{"compound": "Ge2ScBi3Se4Te4", "space_group": "Pmm2", "method": "MACE-MPA-0 (machine-learned potential)", "ω_max(Γ) of the simulation cell [cm^-1]": 191.0}
{"compound": "ilmenite cadmium metatitanate", "method": "MACE-MPA-0 (machine-learned potential)", "heat of formation [eV/atom]": -2.42, "measured": "formation enthalpy = -1231 kJ/mol, or -2.551 eV/atom (298 K, Barin's thermochemical tables)"}
{"compound": "In4Ga2P3Sb3", "space_group": "Pmm2", "method": "LDA", "computed E_gap (HOMO-LUMO) [eV]": 0.091}
{"compound": "Zr2CN", "space_group": "R-3m", "system": "(11-20) surface, 9.8 Å film", "method": "GGA-PBEsol", "workfunction [eV]": 3.14}
{"compound": "rubidium tetrahydridoborate", "system": "thin film exposing the (001) face, thickness t ≈ 10 Å (ordered-cell indices), F substitution at the outermost H sites", "method": "GGA-PBE", "computed minimum vertical band gap [eV]": 5.382}
{"compound": "alpha-titanium(0001) slab", "space_group": "P63/mmc", "system": "18.6 Å thick film", "method": "LDA", "remark": "doubtful: it includes the strain energy of another functional's geometry", "surface formation energy [J/m²]": 2.17, "measured": "Ti (P63/mmc): mean surface energy = 1.7 J/m²"}
{"compound": "HfZr2TiN4", "space_group": "Pmm2", "system": "neutral missing zirconium atom (site 1 of 2), 32-atom supercell", "method": "r²SCAN", "average outward breathing displacement of the defect's nearest neighbours [angstrom]": 0.082, "maximum host-atom displacement [angstrom]": 0.112}
{"compound": "Al4P3As", "space_group": "Pm", "method": "r²SCAN", "heat of formation [eV/atom]": -0.71}
{"compound": "Mg6SiSnGe", "space_group": "Imm2", "method": "PBE+D3(BJ)", "polycrystalline shear modulus in the Voigt-Reuss-Hill approximation [GPa]": 43.12, "Young's modulus (Voigt–Reuss–Hill average) [GPa]": 102.7, "ω_max(Γ) of the simulation cell [cm^-1]": 316.9, "ν_H": 0.190, "v_L (polycrystal) [km s⁻¹]": 6.130, "transverse wave speed c_T in a polycrystalline solid [km s⁻¹]": 3.791}
{"compound": "PdCoOSe", "space_group": "R3m", "system": "(11-20) surface, 7.9 Å film", "method": "GGA-PBE", "DOS near E_F (about ±0.2 eV) [states/eV per atom]": 0.741}
{"compound": "WMoS4", "space_group": "P-6m2", "system": "substitutional chlorine on the sulfur site (next to 3 Mo), dopant: Cl, 6.25%", "method": "r2SCAN+D3(BJ)", "lattice constant a [angstrom]": 3.176, "length of lattice vector c [angstrom]": 12.36, "mean distance between the dopant and its 3 nearest neighbours [angstrom]": 2.528, "volume change per atom [%]": 0.449}
{"compound": "KNaSb2O6", "space_group": "R3", "method": "GGA-PBEsol", "transverse wave speed c_T in a polycrystalline solid [km s⁻¹]": 2.655, "Θ_D (elastic) [K]": 360.1}
{"compound": "hafnium titanate(001) slab", "space_group": "P2/c", "system": "5.0 Å thick film", "method": "GGA-PBE", "remark": "doubtful: it includes the strain energy of another functional's geometry", "surface formation energy [J/m²]": 1.01}
{"compound": "Sc2CSe", "space_group": "R3m", "system": "neutral C vacancy, 28-atom cell", "method": "PW91", "total magnetization of the cell [μB]": 2, "largest local magnetic moment (spin contribution) [μB]": 0.505}
{"compound": "Pt3S3Te2Se", "system": "two-dimensional (2D) nanosheet", "method": "HSE06@PBE", "remark": "doubtful", "VBM depth below vacuum [eV]": 5.42}
{"compound": "In4P2AsSb", "space_group": "R3m", "system": "neutral missing phosphorus atom (site 2 of 2), supercell size: 32 atoms, reference: pure elements", "method": "PBE+D3(BJ)", "remark": "doubtful: it includes the strain energy of another functional's geometry", "formation enthalpy [eV]": 2.13}
{"compound": "PtCuAl4(110) slab", "space_group": "Cmme", "system": "4.4 Å thick film", "method": "GGA-PBE", "workfunction [eV]": 4.18}
{"compound": "GeSiO4", "space_group": "Cmmm", "system": "(100) surface, 15.2 Å film", "method": "GGA-PBEsol", "computed minimum vertical band gap [eV]": 2.761}
{"compound": "α-divanadium pentoxide", "space_group": "Pmmn", "system": "two-dimensional (2D) nanosheet, 1-layer", "method": "PBE+D3(BJ)", "CBM depth below vacuum [eV]": 6.66, "measured": "V2O5 (Pmmn): electron affinity = 6.46 eV"}
{"compound": "Nb2AsPO10", "space_group": "P-4m2", "method": "GGA-PBE", "remark": "doubtful: the cell and its end members may not have kept one structure", "ΔE_mix vs. P4/nmm NbPO5 and P4/nmm NbAsO5 [meV atom⁻¹]": 14.45}
{"compound": "La2SbBi", "space_group": "R-3m", "system": "neutral missing lanthanum atom, supercell size: 28 atoms, reference: pure elements", "method": "GGA-PBEsol", "formation enthalpy [eV]": 5.32}
{"compound": "CuZnO2", "space_group": "P3m1", "system": "F substituting for O (site 3 of 6), 1 in 18", "method": "vdW-DF2", "remark": "doubtful: it includes the strain energy of another functional's geometry", "energy of substitution [eV]": -1.56}
{"compound": "boron monophosphide", "system": "thin film exposing the (110) face, thickness of about 11 Å, with substitution of the outermost P by As", "method": "vdW-DF-C09", "computed minimum vertical band gap [eV]": 1.413}
{"compound": "TiNbCo4", "space_group": "F-43m", "system": "neutral missing titanium atom, 24-atom supercell", "method": "GGA-PBEsol", "DOS near E_F (about ±0.4 eV) [states/eV per atom]": 1.411, "spin polarization ratio near the Fermi energy [%]": -6.44}
{"compound": "Zr2Ag(001) slab", "space_group": "I4/mmm", "system": "6.0 Å thick film", "method": "GGA-PBEsol", "workfunction [eV]": 3.85}
{"compound": "ScCu3In2O6(010) slab", "space_group": "C2/m", "system": "14.8 Å thick film", "method": "GGA-PBEsol", "computed band gap [eV]": 0.69}
{"compound": "Ba2ZrSnO6", "space_group": "P4/mmm", "system": "neutral missing barium atom, supercell size: 30 atoms, reference: pure elements", "method": "GGA-PBEsol", "remark": "doubtful", "formation enthalpy [eV]": 9.07}
{"compound": "WMoGeSi3(110) slab", "space_group": "P4mm", "system": "9.1 Å thick film", "method": "PW91", "remark": "doubtful: it includes the strain energy of another functional's geometry", "surface formation energy [J/m²]": 2.03}
{"compound": "Zr2Ir(101) slab", "space_group": "I4/mcm", "system": "6.4 Å thick film", "method": "LDA", "DOS near E_F (about ±0.2 eV) [states/eV per atom]": 1.211}
{"compound": "Li2TaNbO6", "space_group": "Amm2", "method": "MACE-MPA-0 (machine-learned potential)", "softest optical mode frequency at q = 0 (negative if unstable) [cm^-1]": 60.52}
{"compound": "Pd2Zn(010) slab", "space_group": "Pnma", "system": "4.2 Å thick film", "method": "GGA-PBE", "surface formation energy [J/m²]": 1.31}
{"compound": "WTiO4", "space_group": "Cmmm", "system": "(010) surface, 13.9 Å film", "method": "GGA-PBE", "average nearest-neighbor distance [angstrom]": 1.959, "film thickness (nucleus to nucleus) [angstrom]": 13.27, "closest atom–atom distance [angstrom]": 1.856}